Q: What does r²SCAN+U give for the (120) surface of Ni3(AsO4)2 (Cmce)?
A: The surface energy σ is 1.24 J m⁻².

Q: What does r²SCAN+rVV10 give for In₄SbS₈ (100) (#216)?
A: The work function is 5.87 eV.

Task: estimate the HSE06 result for Ba₁₀Bi₇Nb₃O₃₀ (#2).
Answer: calculated energy band gap 1.59 eV

Q: What does r2SCAN give for Cu7Ge3 (C2/m)?
A: The cell volume per atom is 12.8 A^3/atom.

Q: What does r2SCAN give for CsCuCdS₂ (105) (#119) (remark: perhaps lowered by a distortion)?
A: The surface energy σ is 0.23 J m⁻².

Q: What does r²SCAN with independent particles and HSE06's gap, at long wavelengths give for Bi₆TiO₈(PO₄)₂ (#5)?
A: The IPA birefringence Δn(0) in the static limit is 0.056 and the n(0) (IPA) is 2.13.

Task: estimate the r²SCAN, Reuss's bound at 300 K result for V3Co (Pm-3n).
Answer: bulk modulus (Reuss bound) at 300 K calculated with r²SCAN 221.2 GPa

Task: estimate the r2SCAN result for V8InC4 (C2/m).
Answer: rigidity modulus 96 GPa and tensile modulus 250 GPa

Q: What does r2SCAN give for GdIr (#63)?
A: The formation energy per atom is -0.74 eV per atom.

Q: What does HSE06 give for BiSb₃O₉ (#11)?
A: The HSE06 BTE lattice thermal conductivity κL in the best-conducting direction at 300 K is 7.17 W/(m K).

Q: What does PBEsol with the coupling to phonons give for ZrCu4Ag (F-43m)?
A: The Sommerfeld constant γ is 14.37 mJ/(mol K²).

Task: estimate the r²SCAN+rVV10 result for β-InSe (#194).
Answer: calculated smallest valence-to-conduction band separation at the same k-point 0.85 eV
Experiment gives it a band gap of 1.34 eV (as the energy of the lowest free exciton, at 17 K, by optical absorption, on a single crystal).

Q: What does r²SCAN+D4 give for CuHg₂BS₄ (#82)?
A: The magnetic moment is 0.00 Bohr magnetons per atom.

Task: estimate the r²SCAN+rVV10 result for Ba2Au3Si (Fmmm).
Answer: cell volume per atom 27.5 A^3/atom

Q: What does r²SCAN+rVV10 give for Sr3Mg2Sb4 (C2/m)?
A: The K0 is 39 GPa.

Q: What does r2SCAN give for BaHfN2 (P4/nmm)?
A: The electronic dielectric permittivity εel (r2SCAN meta-GGA) is 6.49.

Task: estimate the r2SCAN result for SrZnGe (#187).
Answer: current spin polarization P (majority minus minority) 0.00 %, minimum plasma frequency over all directions 1.85 eV, largest principal plasma frequency 3.05 eV, ρλ product 35.0 10⁻¹⁶ Ω m², resistivity–mean free path product along the most favorable axis 29.9 10⁻¹⁶ Ω m² and ρλ along the worst axis 52.8 10⁻¹⁶ Ω m²

Q: What does r2SCAN give for Ta₃W (#71)?
A: The formation energy per atom is -0.06 eV per atom.

Q: What does r2SCAN give for Sn₂Te₅ (#166)?
A: The density ρ is 6.14 g cm⁻³, the energy relative to competing phases is 36 meV per atom, the E_coh per atom is 2.67 eV per atom and the Fermi-level density of states is 0.13 per eV per atom.

Q: What does r2SCAN give for the (01-18) surface of Hf4ZrN5 (R3m)?
A: The surface energy σ is 1.94 J m⁻².

Q: What does r2SCAN give for Sc4BiS2 (Cmcm)?
A: The bandwidth of hyperbolic dispersion is 0.00 eV, the chroma C* is 11, the perceptual lightness L* is 71, the CIELAB a* is 3, the yellowness (b*) is 11 and the lowest principal plasma energy is 1.76 eV.

Q: What does r²SCAN+rVV10 give for ZnMnGa4S8 (P-4)?
A: The cell volume per atom is 21.0 A^3/atom.

Task: estimate the r2SCAN result for Hf₃SiC (011) (#63).
Answer: work function 3.80 eV

Q: What does r2SCAN give for Sc4S3 (Cmmm)?
A: The formation energy per atom is -1.81 eV per atom.

Task: estimate the revTPSS result for Cr2B (I4/mcm).
Answer: calculated energy band gap 0.00 eV
Experiment gives Cr2B (I4/mcm) a band gap of 0 eV (tetragonal, metallic, no gap).

Task: estimate the r2SCAN result for BaSe₃ (#113).
Answer: cell volume per atom 29.0 A^3/atom
Measurements on it find a volume of 28.15 Å³/atom (diffraction).

Q: What does strained cells' levels (r²SCAN, without spin-orbit coupling) give for BiSbTe₃ (#11) (temperature: 600, bands: hse06, carriers: electrons, doping: 19)?
A: The electron deformation potential is 4.0 eV.

Q: What does r2SCAN give for Cs₃FeO₃ (#14)?
A: The formation energy per atom is -1.55 eV per atom.

Q: What does r²SCAN+rVV10 give for AuSn₅Se₄ (#139)?
A: The magnetic moment is 0.00 Bohr magnetons per atom.

Q: What does r2SCAN give for TiGeSb (#129)?
A: The formation energy per atom is -0.45 eV per atom.

Q: What does r²SCAN+rVV10 give for ordered SnSe₀.₅S₀.₅ (#14)?
A: The K0 is 31 GPa.

Task: estimate the r2SCAN result for Nb₃B₂ (310) (#127).
Answer: work function 4.10 eV
Measurements on Nb3B2 (P4/mbm) find a work function of 3.35 eV (extrapolated to 0 K from linear high-temperature dependence).